spinel CoFe2O4 (Fd-3m)
functional: r2SCAN
largest on-site spin moment: 4.132 Bohr magnetons

BrEu2P (R-3m)
functional: HSE06
largest on-site spin moment: 6.702 Bohr magnetons

Cl6CuKMn (P312)
functional: r2SCAN
largest on-site spin moment: 3.948 Bohr magnetons

Cu2NiO4Sn (P2/m), up-up-down-down antiferromagnetic order
functional: r2SCAN
largest on-site spin moment: 1.633 Bohr magnetons
total energy relative to the ferromagnetically initialised calculation: -2.789 meV per Ni atom

Li14Mn2O9 (P-3), +2% (0001) biaxial strain
functional: r2SCAN
largest on-site spin moment: 3.992 Bohr magnetons
total energy per atom referenced to zero strain: 3.296 meV per atom
direction-averaged in-plane stress σip (positive for tension): 2.772 GPa

BaCr2O5 (Pmmn), +1.5% [001] uniaxial strain
functional: r2SCAN
remark: doubtful: the result may have an error that comes from the set-up or the analysis
largest on-site spin moment: 1.595 Bohr magnetons

CoLi5O2Se (P4/mmm)
functional: DD-r²SCANH
largest on-site spin moment: 1.956 Bohr magnetons

S2V (Pa-3), up-up-down-down antiferromagnetic order
functional: r2SCAN
largest on-site spin moment: 2.183 Bohr magnetons
E − E(FM start): 89.65 meV per V atom

O8U3 (Cmmm), relaxed from Cmmm
functional: r2SCAN
largest on-site spin moment: 0.833 Bohr magnetons

MnNiO7V2 (C2)
functional: HSE06
remark: not the ground state; doubtful: it relaxed to a cell whose proportions differ from the given one's by over 8%
largest on-site spin moment: 4.353 Bohr magnetons

O2Pu2S (P-3m1), under uniaxial strain of +2.4% in the [0001] direction, other dimensions fixed
functional: PBEsol+U+SOC
largest on-site spin moment: 4.752 Bohr magnetons
largest orbital moment magnitude on any atom: 1.717 Bohr magnetons

wolframite-type NiO4W, +4.5% [010] uniaxial strain
functional: mBEEF
largest on-site spin moment: 1.688 Bohr magnetons
experimental value: NiO4W (P2/c): ordered moment = 2.25 μB (for Ni, by neutron diffraction, on a single crystal)

MnV2O2F8 (C2/m), at 1 GPa
functional: HSE06
largest on-site spin moment: 4.600 Bohr magnetons

Nb2Fe3Ni (R-3m), spins 120° order
functional: PBEsol
largest on-site spin moment: 0.727 Bohr magnetons
energy difference E − E(ferromagnetic start): 82.42 meV per Fe atom

Ba2CoO6U (Fm-3m)
functional: HSE06
largest on-site spin moment: 2.584 Bohr magnetons

Cl3KMn (Pm-3m), under 1 GPa
functional: DD-r²SCANH
largest on-site spin moment: 4.570 Bohr magnetons
experimental value: Cl3KMn (β, Pnma) at ambient pressure: ordered moment = 3.78 μB (for Mn, spiral magnetic structure)

HfSe8V2Zr (P2/m), under 2 GPa
functional: HSE06+D3(BJ)
largest on-site spin moment: 1.404 Bohr magnetons

Ba2VO3H (Immm), at 3 GPa
functional: r²SCAN+rVV10
remark: doubtful: the result may have an error that comes from the set-up or the analysis
largest on-site spin moment: 1.453 Bohr magnetons

CuFeO3SeSr2 (P4/nmm)
functional: HSE06
largest on-site spin moment: 4.151 Bohr magnetons
experimental value: ordered moment = 4.07 μB (for Fe, 1.5 K, neutron powder diffraction)

AlNi4W (F-43m)
functional: vdW-DF-cx
remark: doubtful
largest on-site spin moment: 0.091 Bohr magnetons

C4CoHgN4Se4 (I-4)
functional: LDA
largest on-site spin moment: 2.374 Bohr magnetons

Co2CrGaO6 (R3), -0.8% (0001) biaxial strain
functional: HSE03
largest on-site spin moment: 2.813 Bohr magnetons
optical transition energy (median): 4.260 eV

NpBr3 (P63/m), +0.8% biaxial strain in the (0001) plane
functional: PBEsol
largest on-site spin moment: 3.775 Bohr magnetons
total energy per atom referenced to zero strain: 0.379 meV per atom
direction-averaged in-plane stress σip (positive for tension): 0.263 GPa

CrGa2O8Te (Cmmm), keeping the In2CrTeO8 lattice
functional: r2SCAN
largest on-site spin moment: 2.300 Bohr magnetons

FeLa2MgO6 (C2/m)
functional: MS-B86bl
largest on-site spin moment: 1.724 Bohr magnetons

Fe2Mg2OTe3 (P-4m2), spins parallel
functional: N12
largest on-site spin moment: 2.278 Bohr magnetons

Mn2O3 (R-3), -1% (0001) biaxial strain
functional: HSE06
largest on-site spin moment: 4.671 Bohr magnetons
experimental value: unstrained Mn2O3 (Pbca): ordered moment = 3.3 μB (for Mn, 2 K, neutron powder diffraction)

GdNbO4 (C2/c), +3% biaxial strain in the (001) plane
functional: mBEEF
largest on-site spin moment: 6.824 Bohr magnetons

B2Ba3Cr3O12 (P-62m)
functional: PBE+U
largest on-site spin moment: 2.390 Bohr magnetons

MnAl2PbO6 (R3)
functional: LDA
remark: not the ground state
largest on-site spin moment: 2.910 Bohr magnetons

C6H8Cl6Cu2N4 (P-1)
functional: LDA
remark: not the ground state
largest on-site spin moment: 0.000 Bohr magnetons

C30H16N9 (P-1), under 1 GPa
functional: r²SCAN+D3(BJ)
largest on-site spin moment: 0.093 Bohr magnetons